tetragonal HfPdCu intermetallic (I4mm) by r2SCAN => K_0 164 GPa
tetragonal Ce₃O₂Se₃(1 1 2) (I4/mmm) by r2SCAN => specific surface energy 0.7 J m⁻²
LiMg2Ag2 (Cmcm), (021) surface by r2SCAN => electron work function 3.3 eV
tetragonal PrCd₂Sn intermetallic (P4/mmm) by r2SCAN+rVV10 => elastic shear modulus 40 GPa, modulus of elasticity 98 GPa
beta-ThSiO₄(1 3 0) by r2SCAN => specific surface energy 1.0 J m⁻²
tetragonal Cu₂Ce₂As₃O (P4/nmm) by r2SCAN (remark: the magnetic order is undecided) => magnetic moment 0.0 μB/atom
B2 CoHf(2 2 1) (Pm-3m) by r2SCAN => specific surface energy 2.5 J m⁻²
tetragonal barium chromium tin oxide (Ba₂₄CrSn₇O₄₀) (I-4) by HSE06 => computed bandgap 3.1 eV
tetragonal lanthanum gold bismuth antimonide (La₁₁Au₁₂Bi₁₆Sb) (P-4) by PBEsol => theoretical density 11.34 g/cm3, E_hull (compound itself excluded from the hull) 32 meV/atom, density of states at the Fermi energy 0.01 per eV per atom
orthorhombic barium nickel fluoride (BaNiF₄) (Cmc2₁) by HSE06 => computed bandgap 6.2 eV
tetragonal Cr₂Sc₂Ba₃As₂O₅ (I4/mmm) by r2SCAN => E_form -2.5 eV atom⁻¹
tetragonal iron aluminum germanide (Fe₆AlGe) (P4/mmm), (1 1 2) slab by RPBE => adsorption energy of atomic oxygen at the GGA-RPBE level -0.189 eV
tetragonal lanthanum iridium silicide (LaIrSi₃) (I4mm) by r2SCAN => resistivity–MFP product 19.2 10⁻¹⁶ Ω m², resistivity–mean free path product along the most favorable axis 17.9 10⁻¹⁶ Ω m², product of bulk resistivity and mean free path along the least favourable axis 20.0 10⁻¹⁶ Ω m², spin polarization of the current (negative for minority spin) 0.00 %
monoclinic Li₅SbO₅ (C2/m) by HSE06 => computed minimum direct band gap 5.41 eV, theoretical density 3.71 g/cm3, E_hull (compound itself excluded from the hull) -20 meV/atom
Sc2GeO5 (C2/c), (10-1) surface by r2SCAN => specific surface energy 0.9 J m⁻²
chalcopyrite InCuTe₂ by r2SCAN+rVV10, from the elastic constants => v_L (polycrystal) 3.66 km/s, transverse elastic wave velocity v_t of the polycrystalline material 1.89 km/s, Θ_D (elastic) 201 K [experiment: longitudinal speed of sound 3.516 km/s (polycrystal, 295 K, ultrasonic pulse-echo), transverse speed of sound 1.85 km/s (at room temperature, by ultrasonic pulse-echo, on a polycrystal), Debye temperature 191 K (calorimetric, low-temperature heat capacity)]